Relaxed structures from a DFT study of interstitial Mg in HfO2 (P21/c)

They can include metastable forms, forms that only their symmetry keeps from distorting, and reference structures, such as a clean host or a free molecule. Many lattices were held, and may come from another functional.

A supercell with the defect (24 Hf, 1 Mg and 48 O atoms, charge +2), relaxed in r2SCAN:
73
Lattice="5.95 -5.1583 -5.2013 5.95 5.1583 -5.2013 9.3195 0 5.1823" pbc="T T T"
Hf 12.72 0.157 -8.904
O 11.169 1.305 -7.868
O 11.729 -1.347 -7.739
O 8.403 0.821 -6.971
O 13.49 0.993 -7.027
Hf 10.123 -0.228 -6.766
Hf 15.23 -0.178 -6.724
Hf 7.268 -2.789 -6.29
Hf 7.272 2.372 -6.313
O 9.036 -1.782 -6.064
O 14.091 -1.696 -6.04
Hf 12.121 2.307 -6.043
O 9.026 3.395 -6.026
O 15.87 1.269 -5.338
O 11.374 -1.224 -5.159
O 10.68 1.187 -5.21
O 6.222 -1.254 -5.081
O 16.369 -1.235 -5.101
O 6.201 3.901 -5.129
O 13.067 1.722 -4.351
O 7.965 1.77 -4.376
O 8.017 -3.387 -4.349
Hf 9.936 -2.37 -4.277
Hf 14.819 -2.358 -4.12
Hf 9.653 2.821 -4.057
Hf 14.828 2.792 -4.149
Hf 17.006 0.21 -3.703
Hf 6.827 0.269 -3.733
Hf 11.931 0.193 -3.615
O 8.616 -0.869 -3.469
O 18.743 -0.843 -3.461
O 13.655 -0.849 -3.415
O 8.518 4.349 -3.412
O 10.346 -3.784 -2.743
Mg 7.749 -2.386 -2.732
O 5.289 1.297 -2.733
O 15.441 1.337 -2.741
O 10.35 1.357 -2.667
O 5.904 -1.435 -2.492
O 10.882 -1.32 -2.527
O 15.956 -1.334 -2.501
O 10.826 3.867 -2.481
O 12.662 -4.305 -1.802
O 7.609 0.847 -1.827
O 12.647 0.841 -1.757
O 2.484 0.819 -1.747
Hf 4.195 -0.22 -1.541
Hf 9.34 -0.164 -1.504
Hf 14.388 -0.214 -1.53
Hf 11.509 -2.787 -1.098
Hf 6.473 2.357 -1.133
Hf 11.492 2.393 -1.075
O 8.104 -1.748 -0.883
O 13.235 -1.739 -0.826
O 13.221 3.431 -0.844
O 4.888 1.239 -0.152
O 15.036 -3.918 -0.106
O 9.927 1.26 -0.092
O 15.024 1.255 -0.143
O 5.302 -1.254 0.148
O 10.426 -1.235 0.078
O 12.211 -3.421 0.803
O 7.141 1.741 0.793
O 12.22 1.739 0.821
Hf 13.94 2.782 1.039
Hf 13.934 -2.388 1.053
Hf 6.003 0.219 1.531
Hf 11.075 0.214 1.511
O 7.705 -0.855 1.752
O 12.84 -0.842 1.772
O 9.516 1.329 2.491
O 10.01 -1.331 2.667
Hf 8.441 -0.219 3.652

A supercell with the defect (48 Hf, 1 Mg and 96 O atoms, charge +2), relaxed in r2SCAN:
145
Lattice="-4.2297 10.3166 -5.1886 -4.2297 -10.3166 -5.1886 -6.8102 0 10.3962" pbc="T T T"
Hf -7.628 0.148 -8.87
Mg -6.675 2.776 -7.917
O -8.639 -1.33 -7.681
O -6.836 -4.305 -6.966
O -6.86 0.99 -7.011
Hf -10.255 -0.256 -6.706
Hf -8.006 -2.8 -6.258
O -6.312 3.402 -6.065
O -6.31 -1.676 -5.996
Hf -8.241 2.294 -6.022
O -4.448 -9.074 -5.273
O -4.477 -3.889 -5.306
O -4.491 1.262 -5.316
O -4.473 6.414 -5.295
O -9.682 1.17 -5.196
O -9.071 -1.273 -5.074
O -7.255 -3.445 -4.374
O -7.264 6.868 -4.382
O -7.301 1.69 -4.331
Hf -5.564 -7.549 -4.113
Hf -10.636 -2.379 -4.098
Hf -5.552 -2.353 -4.116
Hf -5.541 2.786 -4.124
Hf -5.562 7.936 -4.115
Hf -8.42 -4.954 -3.668
Hf -3.349 -4.866 -3.714
Hf -3.34 0.219 -3.683
Hf -8.428 5.372 -3.654
Hf -3.333 5.374 -3.669
Hf -8.46 0.143 -3.607
O -6.657 -6.01 -3.39
O -6.718 -0.872 -3.389
O -11.792 -0.839 -3.402
O -6.713 4.291 -3.432
O -4.9 -3.857 -2.709
O -9.971 -3.834 -2.692
O -9.996 1.331 -2.664
O -4.915 1.327 -2.715
O -4.907 6.486 -2.7
O -4.959 -9.016 -2.65
O -4.278 -6.596 -2.48
O -9.509 -1.343 -2.466
O -4.407 -1.348 -2.495
O -9.512 3.831 -2.485
O -4.408 3.821 -2.503
O -7.688 -4.333 -1.75
O -2.586 -4.306 -1.809
O -2.614 0.85 -1.781
O -7.701 5.997 -1.773
O -12.796 0.849 -1.736
O -7.695 0.812 -1.749
Hf -5.988 -5.377 -1.508
Hf -11.076 -0.217 -1.506
Hf -5.956 -0.231 -1.506
Hf -5.962 4.946 -1.521
Hf -8.857 -2.801 -1.056
Hf -3.767 -2.803 -1.079
Hf -8.802 2.366 -1.111
Hf -3.777 2.363 -1.083
Hf -8.871 7.523 -1.074
O -7.112 -6.93 -0.806
O -12.236 -1.72 -0.796
O -7.13 -1.746 -0.813
O -2.054 -1.732 -0.819
O -7.093 3.408 -0.836
O -2.038 3.419 -0.809
O -7.141 8.552 -0.811
O -10.437 -3.899 -0.093
O -5.33 -3.931 -0.105
O -5.333 1.242 -0.105
O -10.394 1.259 -0.116
O -10.433 6.42 -0.09
O -5.334 6.395 -0.098
O -9.933 -6.4 0.118
O -4.878 -6.431 0.148
O -4.835 -1.262 0.109
O -9.936 -1.24 0.12
O -4.817 3.907 0.112
O -9.844 3.955 0.069
O -13.225 -3.419 0.836
O -8.139 -3.419 0.835
O -3.041 1.717 0.821
O -8.144 1.764 0.83
O -8.131 6.905 0.829
O -8.183 -8.56 0.866
O -13.196 1.778 0.869
Hf -11.276 2.806 0.956
Hf -11.506 -2.352 1.093
Hf -6.408 -2.366 1.081
Hf -6.396 2.796 1.086
Hf -6.488 -7.519 1.158
Hf -9.319 -4.925 1.528
Hf -9.271 0.211 1.527
Hf -4.217 0.207 1.52
Hf -9.257 5.399 1.535
O -7.585 -5.969 1.782
O -2.496 -0.872 1.785
O -12.691 -0.83 1.801
O -7.564 -0.84 1.776
O -12.615 4.294 1.756
O -7.542 4.327 1.778
O -10.867 -3.806 2.503
O -5.767 -3.825 2.493
O -5.776 1.333 2.492
O -10.88 1.375 2.477
O -10.857 6.492 2.507
O -10.356 -6.48 2.725
O -10.386 -1.296 2.714
O -5.279 -1.333 2.708
O -10.332 3.847 2.681
O -5.252 3.824 2.712
O -10.362 8.99 2.716
O -8.572 -4.294 3.428
O -8.574 0.848 3.417
O -3.499 0.825 3.434
O -8.547 6.02 3.424
Hf -11.929 -5.373 3.692
Hf -6.834 -5.327 3.663
Hf -11.94 -0.194 3.684
Hf -6.834 -0.206 3.683
Hf -6.825 4.945 3.685
Hf -11.883 4.994 3.698
Hf -9.712 -7.934 4.118
Hf -9.724 -2.764 4.109
Hf -9.712 2.374 4.114
Hf -4.641 2.363 4.121
Hf -9.713 7.53 4.126
O -7.949 -6.894 4.354
O -7.999 -1.715 4.38
O -7.999 3.437 4.381
O -6.211 1.249 5.094
O -10.773 -6.398 5.333
O -10.803 -1.235 5.301
O -5.697 -1.244 5.306
O -10.815 3.919 5.292
O -10.805 9.054 5.305
O -8.983 -3.411 6.007
O -9.001 1.74 6.012
Hf -7.256 -2.35 6.275
Hf -7.268 2.793 6.279
Hf -5.076 0.207 6.728
O -8.427 -0.842 6.979
O -8.425 4.311 6.986
O -6.631 1.339 7.704
Hf -7.708 -0.213 8.871

A supercell with the defect (24 Hf, 1 Mg and 48 O atoms, charge +2), relaxed in HSE06:
73
Lattice="5.9533 -5.1465 -5.1997 5.9533 5.1465 -5.1997 9.3196 0 5.1751" pbc="T T T"
Hf 12.726 0.154 -8.901
O 11.183 1.3 -7.869
O 11.725 -1.343 -7.738
O 8.416 0.832 -6.985
O 13.497 0.992 -7.035
Hf 10.126 -0.229 -6.769
Hf 15.234 -0.18 -6.728
Hf 7.271 -2.783 -6.288
Hf 7.276 2.367 -6.312
O 9.032 -1.766 -6.051
O 14.088 -1.684 -6.03
Hf 12.131 2.301 -6.044
O 9.02 3.402 -6.013
O 15.882 1.266 -5.344
O 11.37 -1.225 -5.16
O 10.691 1.187 -5.213
O 6.218 -1.255 -5.078
O 16.365 -1.235 -5.104
O 6.194 3.89 -5.128
O 8.023 -3.387 -4.354
O 13.078 1.705 -4.366
O 7.974 1.756 -4.391
Hf 9.935 -2.365 -4.278
Hf 14.831 2.783 -4.156
Hf 14.82 -2.354 -4.127
Hf 9.655 2.813 -4.063
Hf 17.011 0.209 -3.707
Hf 6.83 0.271 -3.734
Hf 11.935 0.192 -3.617
O 8.615 -0.869 -3.466
O 18.738 -0.855 -3.453
O 13.65 -0.861 -3.407
O 8.513 4.327 -3.401
O 10.357 -3.779 -2.748
Mg 7.74 -2.38 -2.743
O 5.296 1.292 -2.736
O 15.452 1.332 -2.749
O 10.359 1.35 -2.671
O 5.896 -1.429 -2.492
O 10.876 -1.316 -2.531
O 15.952 -1.33 -2.504
O 10.821 3.858 -2.485
O 12.673 -4.284 -1.821
O 2.492 0.829 -1.76
O 7.616 0.855 -1.843
O 12.658 0.851 -1.776
Hf 4.194 -0.22 -1.544
Hf 9.339 -0.164 -1.512
Hf 14.388 -0.214 -1.538
Hf 11.512 -2.782 -1.102
Hf 6.474 2.351 -1.133
Hf 11.494 2.386 -1.079
O 8.099 -1.74 -0.886
O 13.228 -1.723 -0.819
O 13.214 3.436 -0.838
O 4.893 1.238 -0.155
O 15.034 1.252 -0.152
O 15.047 -3.91 -0.115
O 9.935 1.257 -0.099
O 5.296 -1.256 0.144
O 10.417 -1.235 0.073
O 12.221 -3.428 0.781
O 7.149 1.723 0.774
O 12.229 1.721 0.8
Hf 13.934 -2.384 1.043
Hf 13.939 2.775 1.029
Hf 6.004 0.217 1.527
Hf 11.077 0.213 1.506
O 7.698 -0.866 1.756
O 12.832 -0.854 1.777
O 9.523 1.324 2.482
O 10.002 -1.327 2.66
Hf 8.438 -0.219 3.642

A supercell with the defect (24 Hf, 1 Mg and 48 O atoms, charge +2), relaxed in PBEsol:
73
Lattice="5.9388 -5.1564 -5.1834 5.9388 5.1564 -5.1834 9.2859 0 5.1461" pbc="T T T"
Hf 12.688 0.162 -8.878
O 11.146 1.311 -7.837
O 11.707 -1.348 -7.723
O 13.456 0.982 -7.001
O 8.379 0.805 -6.936
Hf 10.106 -0.234 -6.747
Hf 15.198 -0.184 -6.712
Hf 7.248 -2.797 -6.274
Hf 7.25 2.364 -6.293
O 9.022 -1.796 -6.064
O 14.061 -1.71 -6.041
Hf 12.086 2.304 -6.031
O 9.014 3.375 -6.024
O 15.824 1.266 -5.323
O 11.352 -1.219 -5.16
O 10.648 1.181 -5.192
O 6.215 -1.256 -5.071
O 16.33 -1.233 -5.107
O 6.194 3.9 -5.121
O 7.939 1.779 -4.355
O 8.006 -3.393 -4.347
Hf 9.918 -2.367 -4.272
O 13.027 1.735 -4.33
Hf 14.783 -2.351 -4.121
Hf 9.633 2.824 -4.052
Hf 14.792 2.796 -4.146
Hf 16.954 0.215 -3.707
Hf 6.806 0.271 -3.723
Hf 11.894 0.198 -3.615
O 8.598 -0.86 -3.477
O 18.701 -0.823 -3.486
O 13.625 -0.833 -3.431
O 8.501 4.357 -3.418
O 10.311 -3.782 -2.737
Mg 7.731 -2.387 -2.737
O 5.271 1.3 -2.721
O 15.392 1.338 -2.739
O 10.316 1.357 -2.663
O 5.881 -1.43 -2.492
O 10.854 -1.325 -2.537
O 15.916 -1.336 -2.519
O 10.801 3.863 -2.491
O 12.616 -4.321 -1.792
O 7.582 0.83 -1.818
O 2.471 0.803 -1.736
O 12.601 0.821 -1.748
Hf 4.189 -0.227 -1.542
Hf 9.318 -0.173 -1.511
Hf 14.35 -0.221 -1.541
Hf 11.469 -2.792 -1.107
Hf 6.449 2.348 -1.139
Hf 11.453 2.386 -1.085
O 8.077 -1.751 -0.888
O 13.204 -1.757 -0.856
O 13.191 3.411 -0.874
O 4.872 1.233 -0.154
O 14.972 1.251 -0.155
O 14.987 -3.918 -0.12
O 9.89 1.256 -0.098
O 5.286 -1.25 0.134
O 10.399 -1.236 0.056
O 12.165 -3.403 0.798
O 7.108 1.757 0.793
O 12.172 1.758 0.816
Hf 13.894 -2.382 1.029
Hf 13.902 2.786 1.015
Hf 5.977 0.224 1.516
Hf 11.035 0.219 1.488
O 7.685 -0.839 1.722
O 12.805 -0.824 1.727
O 9.477 1.33 2.471
O 9.98 -1.333 2.633
Hf 8.414 -0.224 3.623
